Calculated properties

orthorhombic NiSi (nickel monosilicide) (#59), neutral antisite Si on the Ni sublattice, periodic cell with 32 atoms by r2SCAN → mean radial displacement of the defect's first coordination shell (positive outward) 0.016 Å, largest displacement magnitude among host-lattice atoms 0.146 Å
orthorhombic AlGaScN3(010) (#44), d_slab = 8.8 Å by PBE → calculated direct band gap 1.917 eV
copper(II) aluminate spinel by PBEsol → magnetic moment per atom 0.14 μB per atom
zinc-blende tin monocarbide (#216) by LDA → calculated direct band gap 0.880 eV
MnSO4 (Cmcm) by PBEsol → highest spin moment of any atom 4.446 μ_B; vs experiment: ordered moment = 4.8 μB (orthorhombic, for Mn, 4.2 K)
monoclinic Sn2ZrGeSi2N8 (#6) by PBE (remark: doubtful) → mh* (harmonic average over directions) 1.591 m_e
fcc cobalt metal(111), d_slab = 18.3 Å by RPBE → magnetic moment per atom 1.70 μB per atom
orthorhombic NaFeF3 (sodium iron trifluoride) (#63), (110) face, d_slab = 12.1 Å by r2SCAN+rVV10 (remark: doubtful: it includes the strain energy of another functional's geometry) → surface formation energy 0.72 J/m^2
monoclinic GaAlSc2O6 (#8) by PBEsol → ΔEf -3.08 eV/atom
rhombohedral SnSi4C5 (#160), neutral antisite C on the Si sublattice (site 3 of 4), periodic cell with 40 atoms by GLLB-SC → calculated largest Eg near the Fermi energy 1.081 eV, calculated HOMO-LUMO energy gap ΔEHL 1.081 eV
orthorhombic GeSiO4(100) (#65), d_slab = 9.2 Å by PBE+D3 → surface formation energy 1.60 J/m^2
γ-TiCu (P4/nmm), (001) surface, 11.7 Å film by r2SCAN → average DOS within approximately ±0.2 eV of the Fermi level 1.045 states/eV per atom
monoclinic Zn5MgO6(100) (#5), d_slab = 4.8 Å by PBE+D3(BJ) → EA 4.13 eV
α′-Ag3In (Pm-3m) by PBE → mean atomic volume 19.0 A^3/atom; vs experiment: volume = 17.79 Å³/atom (diffraction)
trigonal Mo2WNbS8 (#156), Sc dopant on a Mo site (site 2 of 2), on 1 of 6 sublattice sites by GFN1-xTB (tight binding) → average DOS within approximately ±0.4 eV of the Fermi level 0.478 states/eV per atom
In2AlAs3 (I-4m2), (100) surface, 6.4 Å film by PBE → surface formation energy 0.57 J/m^2